Experiment gives MgMn6Sn6 (P6/mmm) a = 5.517, c = 9.032 Å (powder, X-ray diffraction). Within DFT-PBE, MgMn6Sn6 in P6/mmm (spins alternating (0001) planes) is found to have a unit cell dimension a of 5.460 angstrom, a unit cell dimension c of 8.969 angstrom, a crystallographic density Dx of 7.645 g/cm³ and an average nearest-neighbour interatomic distance of 2.763 angstrom.
Within PBE+D3(BJ), ordered TaS0.75Se1.25 in Pm, no. 6 (-1% biaxial strain parallel to (001)) is found to have a maximum first-shell S–neighbour separation r_max of 2.469 angstrom and a relative change in the (001) interplanar spacing of 0.277 %.
Within DFT-PBE, HfTaSi2 in Immm (remark: doubtful: it includes the strain energy of another functional's geometry) is found to have a formation energy of -0.3 eV/atom.
Experimentally, unstrained Fe0.5Ni0.5 (alloy, Fm-3m) has an ordered moment of 2.6 μB (for Fe, neutron diffraction and magnetometry). L10 NiFe in P4/mmm, no. 123 (-0.5% biaxial strain parallel to (001)) was studied in DFT-PBE, where its density of states within about 0.2 eV of the Fermi energy equals 0.627 states/eV per atom, its ⟨vF⟩ equals 4.546 10⁵ m/s, its spin polarization around the Fermi energy equals -44.71 %, its largest local magnetic moment (spin contribution) equals 2.647 μ_B, its strain energy equals 0.676 meV/atom and its mean in-plane stress σ∥ (positive = tensile) equals -1.528 GPa.
the W-Nb compound WNb3 in P4/mmm, no. 123 (-0.8% biaxial strain parallel to (100)) was studied in PW91, where its density of states within about 0.2 eV of the Fermi energy equals 1.134 states/eV per atom, its strain energy equals 1.081 meV/atom and its mean in-plane stress σ∥ (positive = tensile) equals -1.217 GPa.
An isolated sheet of TiSeTe was studied in DFT-HSE06 (remark: doubtful), where its E_vac − E_CBM equals 5.0 eV.
CdHgSSe in P3m1 was studied in MACE-MPA-0 (machine-learned potential), where its c44 equals 11.23 GPa, its VRH Poisson's ratio equals 0.364, its longitudinal sound velocity vl (polycrystalline) equals 3.128 km s⁻¹, its polycrystalline shear wave velocity equals 1.445 km s⁻¹ and its Debye temperature derived from elastic moduli equals 158.4 K.
When C (Fd-3m) is measured, the shear modulus is 520 GPa (diamond), the Young's modulus is 1000 GPa (diamond), the C11 is 1079.9 GPa (diamond, single crystal, isotopically pure 12C, Brillouin scattering), the C12 is 124 GPa (cubic, single crystal) and the C44 is 574 GPa (diamond, single crystal, 300 K, inelastic X-ray scattering). C in Fd-3m, no. 227 was studied in DFT (LDA), where its Voigt–Reuss–Hill shear modulus equals 545.0 GPa, its VRH Young's modulus equals 1179 GPa, its c11 equals 1107 GPa, its c12 equals 150.1 GPa and its c44 equals 594.4 GPa.
Within DFT-PBEsol, Zn6SSe5 in P3m1, no. 156 is found to have a directional harmonic mean hole mass ⟨1/mh*⟩⁻¹ of 0.285 m0.
Within DFT-r2SCAN, Ni3In3Sn2 in Pm is found to have a calculated Eg of 0.0 eV.
In experiments on AlP (cubic, F-43m) at ambient pressure, the density is 2.4 g/cm³ (300 K). wurtzite AlP in P63mc, no. 186 (P = 1.5 GPa) was studied in DFT-PBEsol, where its unit cell dimension a equals 3.840 angstrom, its unit cell dimension c equals 6.305 angstrom, its crystallographic density Dx equals 2.390 g/cm³, its average nearest-neighbour interatomic distance equals 2.353 angstrom, its shortest P nearest-neighbour distance equals 2.353 angstrom and its maximum first-shell P–neighbour separation r_max equals 2.363 angstrom.
Within MACE-MPA-0 (machine-learned potential), the barium aluminum tantalum oxide Ba2AlTaO6 in Fm-3m, no. 225 is found to have a wavenumber of the lowest-lying optical phonon at the Brillouin zone centre (negative if imaginary) of 133.0 cm⁻¹.
Within PET-OMat-S (machine-learned potential), Pb2FeTaO6 in P4/mmm (+2.4% biaxial strain in the (001) plane) (remark: not the ground state) is found to have a strain energy of 14.20 meV/atom and a mean in-plane stress σ∥ (positive = tensile) of 6.844 GPa.
In the lab, NbC (Fm-3m) shows a volume of 11.16 Å³/atom (diffraction). rock-salt NbC was studied in r2SCAN+rVV10, where its average volume per atom equals 11 Å3/atom.
Within PET-MAD-S 1.6 (machine-learned potential), BaSrTi2O6 in R3m (-1% biaxial strain in the (0001) plane) is found to have a strain energy of 2.554 meV/atom and a mean in-plane stress σ∥ (positive = tensile) of -3.389 GPa.
the indium gallium nitride In2GaN3 in Cm, no. 8 (-0.5% biaxial strain parallel to (010)) was studied in DFT-PBEsol, where its maximum first-shell In–neighbour separation r_max equals 2.185 angstrom and its relative change in the (010) interplanar spacing equals 0.419 %.
the Au-Cu-Sn compound Au5CuSn2 in Pmm2, no. 25 was studied in DFT-r2SCAN, where its density of states within about 0.2 eV of the Fermi energy equals 0.272 states/eV per atom.
Within DFT-r2SCAN, ordered Sn0.25Ge0.125Si0.625 in P-42m, no. 111 is found to have a directional harmonic mean hole mass ⟨1/mh*⟩⁻¹ of 0.156 m0, a Voigt–Reuss–Hill shear modulus of 51.84 GPa, a VRH Young's modulus of 126.5 GPa, a c11 of 126.2 GPa and a c12 of 49.15 GPa.
Within DFT (LDA), W3NbS4Te4 in P3m1 (remark: doubtful) is found to have a density of states within about 0.4 eV of the Fermi energy of 0.265 states/eV per atom.
WGeSi in Amm2, no. 38 was studied in SevenNet-l3i5 (machine-learned potential), where its average volume per atom equals 14 Å3/atom.
Mg3HgF8 in Pmmm was studied in DFT (LDA) (remark: doubtful), where its wavenumber of the lowest-lying optical phonon at the Brillouin zone centre (negative if imaginary) equals -77.89 cm⁻¹.
Within DFT-PBE, the Ta-Ti-Al compound TaTiAl2 in I4/mmm, no. 139 is found to have a formation energy of -0.3 eV/atom.
kappa-Al2O3 was studied in DFT-PBE (remark: doubtful), where its directional harmonic mean hole mass ⟨1/mh*⟩⁻¹ equals 5.392 m0.
Experiment gives MgZn2O3 (alloy, P63mc) a band gap of 3.99 eV (film, optical transmission). the magnesium zinc oxide MgZn2O3 in P63mc, no. 186 was studied in PBE0@PBE, where its calculated direct gap Eg,dir equals 3.938 eV.
When unstrained ZrN (phase not stated) is measured, the band gap is 0 eV (metallic, no gap). Within DFT-PBEsol, the zirconium nitride ZrN in P-6m2, no. 187 (constrained to the NbN lattice) is found to have a calculated Eg of 0.0 eV.
the hafnium tungsten carbide HfWC2 in Pmm2, no. 25 (constrained to the TaWC2 lattice) was studied in DFT-PBE, where its density of states within about 0.2 eV of the Fermi energy equals 0.709 states/eV per atom and its ⟨vF⟩ equals 3.181 10⁵ m/s.
In experiments on NaNbO2 (P63/mmc), a = 2.955, c = 11.647 Å (diffraction). the sodium niobium oxide NaNbO2 in P63/mmc, no. 194 was studied in DFT-PBE, where its unit cell dimension a equals 2.977 angstrom, its unit cell dimension c equals 11.65 angstrom, its crystallographic density Dx equals 5.493 g/cm³ and its average nearest-neighbour interatomic distance equals 2.207 angstrom.
the iron boride Fe4B3 in C2/c, no. 15 was studied in DFT-PBE, where its magnetization M equals 1.0 μB per atom.
Within optB88-vdW, Ge2Sb2Se5 in Cm, no. 8 is found to have an average volume per atom of 28 Å3/atom.
the lead mercury vanadium phosphide Pb3HgVP4 in P-43m, no. 215 (P = 8 GPa) was studied in DFT-PBEsol, where its average volume per atom equals 24 Å3/atom.
the magnesium zinc oxide Mg2ZnO3 in C2/m, no. 12 (-3% biaxial strain parallel to (010)) was studied in PET-OMAD-S (machine-learned potential), where its average volume per atom equals 9 Å3/atom.
An isolated sheet of TaAsCl (uniaxial Δa/a0 = +1.6%, with a the shortest lattice vector) was studied in AM05, where its calculated Eg equals 0.0 eV.